DFT results

With revPBE0, we obtain for Te substituting for Hf in 1T-HfS2 in P-3m1 (1 in 9) a computed largest gap near EF of 2.831 eV and a computed energy gap between occupied and unoccupied states of 2.831 eV. In experiments on undoped HfS2 (CdI2-type layered hexagonal, P-3m1), the band gap is 2.01 eV (single crystal, 300 K, optical absorption).
With DFT-PBEsol, we obtain for a mercury atom occupying a lithium lattice site (Hg_Li) in LiYW2O8 in No. 13 (on 1 of 4 sublattice sites) a computed largest gap near EF of 2.603 eV and a computed energy gap between occupied and unoccupied states of 0.055 eV.
With DFT-HSE06, we obtain for a zirconium atom occupying an iron lattice site (Zr_Fe) in FeGa3 in No. 136 (on 1 of 8 sublattice sites) a computed largest gap near EF of 0.536 eV and a computed energy gap between occupied and unoccupied states of 0.536 eV.
With optB88-vdW, we obtain for Bi2Se3 in No. 167 a computed largest gap near EF of 0.690 eV and a computed energy gap between occupied and unoccupied states of 0.690 eV. In experiments on Bi2Se3 (tetradymite, R-3m), the band gap is 0.27 eV (298 K).